Simulation summary

## rhombohedral Ca3SiO5 in R3m, at 600 K
r2SCAN results
lattice contribution to the thermal conductivity: 1.7 W/(m·K)
κ<sub>lat</sub> without phonon-isotope scattering: 1.7 W/(m·K)
lattice thermal conductivity κ<sub>L</sub> for 100 nm grains: 1.7 W/(m·K)
lattice thermal diffusivity α<sub>L</sub>: 0.62 mm²/s
isochoric volumetric heat capacity: 2.78 MJ/(m³ K)
heat-capacity-weighted anharmonic phonon linewidth as a percentage of frequency: 6.1

## ZnMnP2O7 in P21/c, at 600 K
r²SCAN+U results
κ<sub>ph</sub> ∥ a: 2.1 W/(m·K)
lattice thermal conductivity along [010]: 1.8 W/(m·K)
κ<sub>ph</sub> ∥ c: 1.9 W/(m·K)

## wurtzite-derived Mg<sub>2</sub>SbN<sub>3</sub>, temperature: 300 K
r2SCAN results
lattice contribution to the thermal conductivity: 42 W/(m·K)
κ<sub>lat</sub> without phonon-isotope scattering: 43 W/(m·K)
lattice thermal conductivity κ<sub>L</sub> for 100 nm grains: 15 W/(m·K)
lattice thermal diffusivity α<sub>L</sub>: 19 mm²/s
isochoric volumetric heat capacity: 2.22 MJ/(m³ K)
heat-capacity-weighted anharmonic phonon linewidth as a percentage of frequency: 0.48

## monoclinic ZnTeO<sub>4</sub> in P2/c, temperature: 300 K
r2SCAN results
κ<sub>ph</sub> ∥ a: 6.3 W/(m·K)
lattice thermal conductivity along [010]: 5.3 W/(m·K)
κ<sub>ph</sub> ∥ c: 6.7 W/(m·K)

## monoclinic Li<sub>2</sub>Fe(SO<sub>4</sub>)<sub>2</sub>, temperature: 300 K
r²SCAN+U results
lattice contribution to the thermal conductivity: 2.3 W/(m·K)
κ<sub>lat</sub> without phonon-isotope scattering: 2.3 W/(m·K)
lattice thermal conductivity κ<sub>L</sub> for 100 nm grains: 2.0 W/(m·K)
lattice thermal diffusivity α<sub>L</sub>: 1.0 mm²/s
isochoric volumetric heat capacity: 2.29 MJ/(m³ K)
heat-capacity-weighted anharmonic phonon linewidth as a percentage of frequency: 3.4

## orthorhombic SrCo<sub>3</sub>(PO<sub>4</sub>)<sub>3</sub> in Imma, temperature: 300 K
r²SCAN+U results
κ<sub>ph</sub> ∥ a: 3.7 W/(m·K)
lattice thermal conductivity along [010]: 4.0 W/(m·K)
κ<sub>ph</sub> ∥ c: 5.0 W/(m·K)

## tetragonal Cu<sub>2</sub>MgO<sub>4</sub> in I4<sub>1</sub>/amd, temperature: 600 K
r2SCAN results
κ<sub>ph</sub> ∥ a: 17 W/(m·K)
lattice thermal conductivity along [010]: 17 W/(m·K)
κ<sub>ph</sub> ∥ c: 2.8 W/(m·K)

## hexagonal Li<sub>2</sub>O<sub>2</sub> in P-62m, temperature: 300 K
r2SCAN results
κ<sub>ph</sub> ∥ a: 6.9 W/(m·K)
lattice thermal conductivity along [010]: 6.9 W/(m·K)
κ<sub>ph</sub> ∥ c: 11 W/(m·K)

## trigonal CdSb<sub>2</sub>O<sub>6</sub> in P-31m, temperature: 600 K
r2SCAN results
κ<sub>ph</sub> ∥ a: 5.5 W/(m·K)
lattice thermal conductivity along [010]: 5.5 W/(m·K)
κ<sub>ph</sub> ∥ c: 2.8 W/(m·K)

## orthorhombic SmBr<sub>3</sub> in Cmcm, temperature: 300 K
r²SCAN+rVV10 results
κ<sub>ph</sub> ∥ a: 3.3 W/(m·K)
lattice thermal conductivity along [010]: 0.64 W/(m·K)
κ<sub>ph</sub> ∥ c: 2.2 W/(m·K)

## monoclinic SrNb<sub>2</sub>O<sub>6</sub> in C2/m, temperature: 600 K
r2SCAN results
lattice contribution to the thermal conductivity: 3.2 W/(m·K)
κ<sub>lat</sub> without phonon-isotope scattering: 3.3 W/(m·K)
lattice thermal conductivity κ<sub>L</sub> for 100 nm grains: 2.7 W/(m·K)
lattice thermal diffusivity α<sub>L</sub>: 1.3 mm²/s
isochoric volumetric heat capacity: 2.59 MJ/(m³ K)
heat-capacity-weighted anharmonic phonon linewidth as a percentage of frequency: 5.0

## tetragonal BaB<sub>2</sub>C<sub>2</sub> in I4/mcm, temperature: 600 K
r2SCAN results
lattice contribution to the thermal conductivity: 17 W/(m·K)
κ<sub>lat</sub> without phonon-isotope scattering: 18 W/(m·K)
lattice thermal conductivity κ<sub>L</sub> for 100 nm grains: 14 W/(m·K)
lattice thermal diffusivity α<sub>L</sub>: 6.5 mm²/s
isochoric volumetric heat capacity: 2.58 MJ/(m³ K)
heat-capacity-weighted anharmonic phonon linewidth as a percentage of frequency: 1.5

## low-temperature monoclinic BaBiO<sub>3</sub> in P2<sub>1</sub>/c, temperature: 300 K
r2SCAN results
κ<sub>ph</sub> ∥ a: 1.3 W/(m·K)
lattice thermal conductivity along [010]: 1.2 W/(m·K)
κ<sub>ph</sub> ∥ c: 1.2 W/(m·K)
experimental value: BaBiO3 (C2/m): thermal conductivity 1.2 W/(m K) (polycrystal, 300 K, steady state), thermal conductivity 1.8 W/(m K) (single crystal, 300 K, 3-omega method)

## orthorhombic Tl<sub>2</sub>TeS<sub>3</sub> in Pnma, temperature: 300 K
r²SCAN+rVV10 results
lattice contribution to the thermal conductivity: 0.60 W/(m·K)
κ<sub>lat</sub> without phonon-isotope scattering: 0.61 W/(m·K)
lattice thermal conductivity κ<sub>L</sub> for 100 nm grains: 0.52 W/(m·K)
lattice thermal diffusivity α<sub>L</sub>: 0.42 mm²/s
isochoric volumetric heat capacity: 1.45 MJ/(m³ K)
heat-capacity-weighted anharmonic phonon linewidth as a percentage of frequency: 5.7

## monoclinic Cu<sub>2</sub>Ge<sub>2</sub>AsP<sub>3</sub> in C2, temperature: 600 K
r2SCAN results
remark: metallic, and in good metals electrons carry most of the heat; the lattice part leaves out scattering by electrons, so may be too high
lattice contribution to the thermal conductivity: 7.0 W/(m·K)
κ<sub>lat</sub> without phonon-isotope scattering: 7.0 W/(m·K)
lattice thermal conductivity κ<sub>L</sub> for 100 nm grains: 4.0 W/(m·K)
lattice thermal diffusivity α<sub>L</sub>: 3.3 mm²/s
isochoric volumetric heat capacity: 2.10 MJ/(m³ K)
heat-capacity-weighted anharmonic phonon linewidth as a percentage of frequency: 2.4

## orthorhombic TiVO<sub>4</sub> in Pmn2<sub>1</sub>, temperature: 300 K
r²SCAN+U results
lattice contribution to the thermal conductivity: 12 W/(m·K)
κ<sub>lat</sub> without phonon-isotope scattering: 12 W/(m·K)
lattice thermal conductivity κ<sub>L</sub> for 100 nm grains: 7.9 W/(m·K)
lattice thermal diffusivity α<sub>L</sub>: 4.5 mm²/s
isochoric volumetric heat capacity: 2.68 MJ/(m³ K)
heat-capacity-weighted anharmonic phonon linewidth as a percentage of frequency: 2.4

## tetragonal MgGeAs<sub>2</sub> in I-42d, temperature: 300 K
r2SCAN results
lattice contribution to the thermal conductivity: 16 W/(m·K)
κ<sub>lat</sub> without phonon-isotope scattering: 16 W/(m·K)
lattice thermal conductivity κ<sub>L</sub> for 100 nm grains: 6.8 W/(m·K)
lattice thermal diffusivity α<sub>L</sub>: 10 mm²/s
isochoric volumetric heat capacity: 1.55 MJ/(m³ K)
heat-capacity-weighted anharmonic phonon linewidth as a percentage of frequency: 0.60

## AgMnCrS4 in Imma, at 600 K
r2SCAN results
remark: metallic, and in good metals electrons carry most of the heat; the lattice part leaves out scattering by electrons, so may be too high
κ<sub>ph</sub> ∥ a: 2.5 W/(m·K)
lattice thermal conductivity along [010]: 3.0 W/(m·K)
κ<sub>ph</sub> ∥ c: 2.8 W/(m·K)

## trigonal SrAl<sub>2</sub>Ge<sub>2</sub>O<sub>8</sub> in P-3, temperature: 300 K
r2SCAN results
κ<sub>ph</sub> ∥ a: 5.1 W/(m·K)
lattice thermal conductivity along [010]: 5.1 W/(m·K)
κ<sub>ph</sub> ∥ c: 4.0 W/(m·K)

## monoclinic Ca<sub>2</sub>PdNbO<sub>6</sub> in P2<sub>1</sub>/m, temperature: 300 K
r2SCAN results
κ<sub>ph</sub> ∥ a: 5.1 W/(m·K)
lattice thermal conductivity along [010]: 5.8 W/(m·K)
κ<sub>ph</sub> ∥ c: 4.6 W/(m·K)

## monoclinic In<sub>2</sub>Ti<sub>2</sub>O<sub>7</sub> in C2/m, temperature: 600 K
r2SCAN results
κ<sub>ph</sub> ∥ a: 3.4 W/(m·K)
lattice thermal conductivity along [010]: 3.0 W/(m·K)
κ<sub>ph</sub> ∥ c: 3.1 W/(m·K)

## InAlP2 in P-4m2, at 600 K
r2SCAN results
lattice contribution to the thermal conductivity: 16 W/(m·K)
κ<sub>lat</sub> without phonon-isotope scattering: 16 W/(m·K)
lattice thermal conductivity κ<sub>L</sub> for 100 nm grains: 8.0 W/(m·K)
lattice thermal diffusivity α<sub>L</sub>: 9.2 mm²/s
isochoric volumetric heat capacity: 1.74 MJ/(m³ K)
heat-capacity-weighted anharmonic phonon linewidth as a percentage of frequency: 1.3

## orthorhombic Sr<sub>2</sub>ZnBiSb in Cmc2<sub>1</sub>, temperature: 600 K
r²SCAN+rVV10 results
lattice contribution to the thermal conductivity: 0.63 W/(m·K)
κ<sub>lat</sub> without phonon-isotope scattering: 0.63 W/(m·K)
lattice thermal conductivity κ<sub>L</sub> for 100 nm grains: 0.55 W/(m·K)
lattice thermal diffusivity α<sub>L</sub>: 0.49 mm²/s
isochoric volumetric heat capacity: 1.27 MJ/(m³ K)
heat-capacity-weighted anharmonic phonon linewidth as a percentage of frequency: 6.7

## orthorhombic ZnAl<sub>4</sub>S<sub>7</sub> in Pmn2<sub>1</sub>, temperature: 600 K
r²SCAN+rVV10 results
κ<sub>ph</sub> ∥ a: 1.4 W/(m·K)
lattice thermal conductivity along [010]: 1.5 W/(m·K)
κ<sub>ph</sub> ∥ c: 2.1 W/(m·K)